{"compound": "InCdSbTe", "space_group": "R3m", "method": "HSE06+D3", "calculated minimum direct band gap [eV]": 1.00, "calculated band gap including spin-orbit coupling [eV]": 0.74, "theoretical density [g cm⁻³]": 5.91, "energy relative to competing phases [meV atom⁻¹]": 21}
{"compound": "Ca2SrSb2", "space_group": "P-3m1", "method": "HSEsol", "calculated minimum direct band gap [eV]": 2.37, "theoretical density [g cm⁻³]": 3.86, "energy relative to competing phases [meV atom⁻¹]": -11}
{"compound": "SnO", "space_group": "Cmcm", "method": "HSE06", "calculated minimum direct band gap [eV]": 1.99, "measured": "SnO (P4/nmm): smallest direct gap 2.5 eV"}
{"compound": "CdTl2Te2", "space_group": "P2_1/c", "method": "HSE06", "calculated minimum direct band gap [eV]": 1.64}
{"compound": "Ga2ZnGeN4", "space_group": "I-42m", "method": "HSE06", "calculated minimum direct band gap [eV]": 2.99, "calculated band gap including spin-orbit coupling [eV]": 2.99, "measured": "Ga2ZnGeN4 (alloy, P63mc): band gap 3.02 eV"}
{"compound": "SbAs3Te6", "space_group": "Cm", "method": "GGA-PBEsol", "calculated minimum direct band gap [eV]": 0.36}
{"compound": "NiBi2O6", "space_group": "P4_2/mnm", "method": "r2SCAN+U", "calculated minimum direct band gap [eV]": 0.15}
{"compound": "Sr3Ga2O6", "space_group": "R3", "method": "HSE06", "calculated minimum direct band gap [eV]": 4.53, "calculated band gap including spin-orbit coupling [eV]": 4.52}
{"compound": "LiBC", "space_group": "P6_3/mmc", "method": "HSE06", "calculated minimum direct band gap [eV]": 1.95}
{"compound": "TaSmLiKO5", "space_group": "P4/nmm", "method": "HSE06", "remark": "4f levels left out", "calculated minimum direct band gap [eV]": 4.84}
{"compound": "V2BiYO8", "space_group": "I-4m2", "method": "HSE06", "calculated minimum direct band gap [eV]": 4.51, "theoretical density [g cm⁻³]": 5.31, "energy relative to competing phases [meV atom⁻¹]": 5, "measured": "Bi0.5Y0.5VO4 (alloy, I41/amd): band gap 2.7 eV (diffuse reflectance onset)"}
{"compound": "In2CaO4", "space_group": "Pnma", "method": "HSE06", "calculated minimum direct band gap [eV]": 3.58, "calculated band gap including spin-orbit coupling [eV]": 3.57, "theoretical density [g cm⁻³]": 6.31, "energy relative to competing phases [meV atom⁻¹]": 9, "measured": "band gap 3.88 eV (orthorhombic, powder, diffuse reflectance)"}